Task: estimate the r2SCAN+rVV10 result for a free-standing 2D crystal of Bi₂InSbTe₆ [No. 6] (1 layer).
Answer: calculated direct band gap 1.019 eV

Task: estimate the r2SCAN result for a free-standing 2D crystal of WMoTe₄ [No. 59] (2 layers).
Answer: calculated direct band gap 1.117 eV

Q: What does HSE06@PBE give for the (11-20) surface plane of Li₄NCl [No. 166] (5.4 Å film)?
A: The calculated direct band gap is 2.410 eV.

Task: estimate the HSE06@PBE result for a free-standing 2D crystal of WMoSe₄ [No. 12] (2 layers).
Answer: calculated direct band gap 1.828 eV
Experimentally, bulk WMoSe4 (alloy, P63/mmc) has a smallest direct gap of 1.6 eV (80 K, reflectance).

Task: estimate the HSE06@PBE result for a free-standing 2D crystal of InTe [No. 194] (2 layers).
Answer: calculated direct band gap 1.615 eV
As measured, InTe (P63/mmc) has a band gap of 2.1 eV (film, 1 layer, scanning tunnelling spectroscopy).

Task: estimate the PBE+D3(BJ) result for a free-standing 2D crystal of WMoS₄ [No. 6] (2 layers).
Answer: calculated direct band gap 1.660 eV
When bulk Mo0.5W0.5S2 (alloy, P63/mmc) is measured, the smallest direct gap is 1.86 eV (300 K, A exciton transition energy, exciton binding not added).

Task: estimate the HSE06@PBE result for SnGe₂SeTe₂ [No. 156].
Answer: calculated direct band gap 0.786 eV

Q: What does HSE06@PBE give for B3As2Sb [Imm2]?
A: The calculated direct band gap is 1.985 eV.

Task: estimate the PBE result for fergusonite YTaO₄ [No. 15].
Answer: calculated direct band gap 4.194 eV
In experiments on it, the optical gap is 5.0 eV (single crystal, absorption edge from Tauc plots of polarized transmittance).

Task: estimate the PW91 result for the (11-20) surface plane of Al₂PAs [No. 160] (17.8 Å film).
Answer: calculated direct band gap 1.447 eV

Task: estimate the HSE06@PBE result for the (10-10) surface plane of wurtzite CdSe [No. 186] (11.2 Å film).
Answer: calculated direct band gap 1.923 eV
In experiments on bulk CdSe (P63mc), the band gap is 1.7 eV (300 K).

Q: What does PBE give for a free-standing 2D crystal of alpha-SnO [No. 129] (4 layers)?
A: The calculated direct band gap is 1.834 eV.
Experimentally, bulk SnO (P4/nmm) has a smallest direct gap of 2.5 eV.

Task: estimate the rev-vdW-DF2 result for a sheet of BP [P-6m2] (2 layers).
Answer: calculated direct band gap 0.795 eV
Experimentally, BP (F-43m) has a smallest direct gap of 4.25 eV (film, photo- and electroreflectance).

Task: estimate the rev-vdW-DF2 result for a free-standing 2D crystal of 1T-PtSSe (1 layer).
Answer: calculated direct band gap 1.646 eV

Task: estimate the PBE+D3(BJ) result for KF [Fm-3m].
Answer: calculated direct band gap 6.293 eV
Experimentally, it has a band gap of 10.9 eV.

Task: estimate the HSE03 result for the (110) surface plane of rock-salt PbTe [No. 225] (9.1 Å film).
Answer: calculated direct band gap 1.249 eV
Experiment gives bulk PbTe (rocksalt, Fm-3m) a smallest direct gap of 0.32 eV (300 K, direct).